First-principles data

We ran r²SCAN on ordered W0.25Mo0.75 (C2/m) (-1.5% biaxial strain parallel to (010), zero out-of-plane strain) and found that its computed Eg is 0.00 eV.

We ran PBE+D3(BJ) on VWS2Se2 (P3m1) (in the unit cell of WMoS2Se2) and found that its magnetic moment per atom is 0.14 Bohr magnetons per atom.

We ran r²SCAN+rVV10 on Ti2ThO6 (C2/c) (uniaxial strain ∥ [010]: +0.5%) (remark: doubtful) and found that its harmonic mean of the directional hole effective masses is 2.334 m₀.

When ordered WGe0.6Si1.4 (Fmm2) (+2% uniaxial deformation along [100], cell otherwise fixed) is calculated with PBE, the mean NN distance is 2.618 angstrom, the minimum first-shell coordination distance d_min of Ge is 2.611 angstrom and the distance from germanium to the furthest atom in its first coordination sphere is 2.732 angstrom.

When TaScO4 (Cmc21) is calculated with PBEsol (remark: doubtful), the harmonic mean of the directional hole effective masses is 1.465 m₀.

When NbAlSr2O6 (P4/mmm) is calculated with PBE, the formation energy per atom is -2.97 eV per atom.

When GaAlSc4N6 (C2/m) ((001) biaxial strain, ε = +2.4%) is calculated with LDA (VWN), the electron effective mass is 0.36 m₀.

We ran PBE on SnAg2MgS4 (I-4) and found that its formation energy per atom is -0.56 eV per atom.

When HfSi2 (Fm-3m) is calculated with SCAN, the formation energy per atom is 0.33 eV per atom.

We ran PBE on Mn3CrO8 (C2/m) (+1.6% uniaxial deformation along [001], cell otherwise fixed) and found that its magnetic moment per atom is 0.09 Bohr magnetons per atom.

When Ti2PbBaO6 (Pmm2) is calculated with PBEsol (remark: doubtful), the electron effective mass is 0.67 m₀.

When GaB2As3 (Imm2) ((001) biaxial strain, ε = +1%) is calculated with GW (G0W0@PBEsol), the computed Eg is 1.07 eV.

When Sr2N (R-3m) (+2.4% uniaxial strain along [0001]) is calculated with WC, the electronic DOS in a window of about ±0.2 eV centered on the Fermi energy is 0.275 states/eV per atom, the Fermi-surface average of vF is 5.363 10⁵ m/s, the ΔE vs. the undeformed cell is 2.743 meV atom⁻¹ and the axial stress under uniaxial loading (tensile positive) is 1.331 GPa.

When Ca4PSbO (I4mm) (-0.8% biaxial strain in the (001) plane) is calculated with PBE+D3(BJ), the electron effective mass is 0.22 m₀.

We ran GFN1-xTB (tight binding) on Mo3TaS6Se2 (P3m1) (-1.5% biaxial strain in the (0001) plane) (remark: doubtful: it relaxed to a cell whose proportions differ from the given one's by over 8%) and found that its average volume per atom is 17.6 Å3/atom.

We ran PBE on NbHfPb2O6 (P4mm) (at 10 gigapascals) and found that its electronic DOS in a window of about ±0.2 eV centered on the Fermi energy is 0.374 states/eV per atom.

When TiSiO4 (P-421m) is calculated with SevenNet-0 (machine-learned potential), the lowest Γ-point phonon frequency excluding acoustic modes (imaginary reported as negative) is 157.8 cm-1.

In experiments on unstrained NbSrO3 (Pnma), the volume is 13.07 Å³/atom (diffraction). We ran WC on cubic NbSrO3 ((001) biaxial strain, ε = +1%) and found that its average volume per atom is 13.2 Å3/atom.

When Al7Ag (P-6m2) is calculated with EAM (force field), the G_VRH is 25.80 GPa, the Young's modulus (Voigt–Reuss–Hill average) is 70.51 GPa, the c11 is 138.6 GPa, the c12 is 76.84 GPa, the c13 is 57.24 GPa and the c33 is 134.3 GPa.

We ran PBEsol on MnSbS2Br (C2/m) (spins alternating (001) planes) and found that its maximum local spin moment is 4.227 Bohr magnetons and its energy relative to the FM-initialized state is -60.86 meV per Mn atom.

We ran r²SCAN on Ni2AsBr (P-4m2) (uniaxial strain ∥ [100]: +2.4%) and found that its average volume per atom is 18.8 Å3/atom.

When NiFeLi2O4 (I-4m2) ((110) biaxial strain, ε = +0.8%) is calculated with PBEsol, the strain perpendicular to the (110) plane is -0.413 %.

We ran PBE+U on VYBa2O6 (Fm-3m) and found that its magnetic moment per atom is 0.00 Bohr magnetons per atom.

When ordered ZnS0.75Se0.25 (Pm) (+1.5% uniaxial deformation along [001], cell otherwise fixed) is calculated with PBEsol, the harmonic mean of the directional hole effective masses is 0.373 m₀, the ΔE vs. the undeformed cell is 1.443 meV atom⁻¹ and the axial stress under uniaxial loading (tensile positive) is 1.778 GPa.

We ran GW (G0W0@PBE) on tetragonal perovskite TiPbO3 (uniaxial strain ∥ [110]: +0.75%) and found that its computed Eg is 3.79 eV.

We ran PBEsol on LiKSe (P4/nmm) (+1.6% uniaxial deformation along [100], cell otherwise fixed) and found that its ε(0) is 8.6.

We ran PBEsol on a sheet of ScBiSb2Te6 and found that its computed Eg is 0.84 eV.

We ran r²SCAN on Sc2YN3 (P2/m) and found that its cell length a is 5.696 angstrom, its b-axis lattice constant is 3.290 angstrom, its lattice constant c is 8.054 angstrom, its crystal density is 4.859 g/cm^3, its mean NN distance is 2.298 angstrom and its conventional unit cell angle β is 90.08 deg.

We ran PET-OMAD-S (machine-learned potential) on Rh4CuZnO8 (F-43m) ((111) biaxial strain, ε = -1.2%) and found that its ΔE vs. the undeformed cell is 1.771 meV atom⁻¹ and its mean biaxial stress (tension positive) is -2.225 GPa.

When Ti3SrBa2O9 (Amm2) ((001) biaxial strain, ε = +1.6%) is calculated with PBEsol, the cell length a is 3.998 angstrom, the b-axis lattice constant is 5.696 angstrom, the lattice constant c is 16.70 angstrom, the crystal density is 5.676 g/cm^3, the mean NN distance is 2.072 angstrom and the minimum first-shell coordination distance d_min of Ti is 1.871 angstrom.

We ran LDA on Ti4WC2N3 (R3m) and found that its electronic DOS in a window of about ±0.2 eV centered on the Fermi energy is 0.420 states/eV per atom.

When TaNbMo2P4 (Imm2) (-0.8% biaxial strain in the (100) plane) is calculated with PBE, the electronic DOS in a window of about ±0.2 eV centered on the Fermi energy is 0.483 states/eV per atom, the ΔE vs. the undeformed cell is 2.559 meV atom⁻¹ and the mean biaxial stress (tension positive) is -3.217 GPa.